Computed values

YGe2SbS5, atomically thin sheet by SCAN (remark: doubtful) => electron affinity 4.71 eV
HfNb5Ti4Si6 (Amm2) by DFT-PBEsol (remark: doubtful: it includes the strain energy of another functional's geometry) => formation energy -0.77 eV/atom
MgHg7O8 (P3m1) by SevenNet-0 (machine-learned potential) (remark: without LO-TO splitting) => highest zone-center phonon 509 cm-1
HfSi2C3 (I-4m2) by PET-OMat-S (machine-learned potential) => formation energy -0.08 eV/atom
α-zinc phosphide (P4_2/nmc), -1% biaxial strain in the (001) plane by PET-OMat-S+D3(BJ) (machine-learned potential) => volume 17.8 Å³/atom [observed: unstrained Zn3P2 (P42/nmc): volume = 18.59 Å³/atom (diffraction)]
Ge2BiGaTe5 (P3m1), P3m1 order with 30% unlike pairs by optB86b-vdW => density of states within about 0.4 eV of the Fermi level 0.342 states/eV per atom
Ga4AsSb2P (Pm) by DFT-r2SCAN => density 5.195 g/cm³, mean distance to the nearest neighbour 2.463 Å, lattice constant a 7.166 Å, lattice constant b 4.139 Å, lattice constant c 7.180 Å, β of the conventional cell 109.4 °
Li6CSe (P-6m2), at 3 GPa by DFT-PBEsol => density of states within about 0.2 eV of the Fermi level 0.107 states/eV per atom
Co3Ge2 (P-6m2), +1.5% uniaxial strain along [0001] by CHGNet 0.3.0 (machine-learned potential) => energy relative to the unstrained cell 1.565 meV/atom, uniaxial stress, positive in tension 2.481 GPa
CaCdCo2Al8 (Cmmm) by MACE-MPA-0 (machine-learned potential) => lowest optical phonon at the zone centre (negative if imaginary) 41.04 cm⁻¹
FeSeS (Pmn2_1), -2.4% biaxial strain in the (100) plane by DFT-PBEsol (remark: without LO-TO splitting) => highest zone-center phonon 450 cm-1
calcite-type aluminum orthoborate by r²SCAN+rVV10 => volume 7.9 Å³/atom [observed: volume = 7.91 Å³/atom (diffraction)]
spinel manganese chromite by DFT (LDA) => magnetic moment 0.14 μB/atom [observed: net moment = 0.157 μB/atom (roughly, in a non-collinear spiral order, at 5 K, from magnetisation curves, on a powder)]
Pd3Pt3Si2 (Pmmm) by DFT-PBEsol => density of states within about 0.2 eV of the Fermi level 0.320 states/eV per atom
Ba2SrHf3O9 (P-3m1) by DFT-PBE => density 7.892 g/cm³, mean distance to the nearest neighbour 2.260 Å, lattice constant a 5.914 Å, lattice constant c 7.238 Å, mean distance from the Hf site to its 6 nearest neighbours 2.090 Å
wurtzite gallium arsenide (P6_3mc), +0.75% biaxial strain in the (0001) plane by GW (G₀W₀@PBE) => calculated band gap 1.09 eV [observed: unstrained GaAs (phase not stated): band gap = 1.42 eV (298 K, direct, intrinsic)]
tin monoxide, atomically thin sheet, -0.8% biaxial strain in its plane by PBE+D3 => lowest optical phonon at the zone centre (negative if imaginary) 88.09 cm⁻¹
CdCl2-type nickel(II) chloride by rev-vdW-DF2 => density 3.695 g/cm³, mean distance to the nearest neighbour 2.384 Å, lattice constant a 3.449 Å, lattice constant c 16.96 Å, mean distance from the Cl site to its 3 nearest neighbours 2.384 Å [observed: density = 3.55 g/cm³, a = 3.48 Å]
In2GaTe2Se (Immm), at 3 GPa by DFT-r2SCAN => volume 25.7 Å³/atom
Rb2PdC2 (P-3m1) by DFT-PBEsol => electron effective mass 0.42 m_e
Hf4Nb (P-3m1), at 1 GPa by DFT (LDA) => density of states within about 0.2 eV of the Fermi level 0.916 states/eV per atom
WRu3O8 (R-3) by DFT-PBEsol => density 8.885 g/cm³, mean distance to the nearest neighbour 1.969 Å, lattice constant a 6.834 Å, lattice constant c 8.525 Å, mean distance from the Ru site to its 6 nearest neighbours 1.998 Å
MgNi4PbSi2 (P-6m2) by SevenNet-0 (machine-learned potential) (remark: doubtful: it relaxed to a cell whose proportions differ from the given one's by over 8%; without LO-TO splitting) => highest zone-center phonon 372 cm-1
lutetium niobate (P2_1) by MACE-MPA-0 (machine-learned potential) => bulk modulus 179 GPa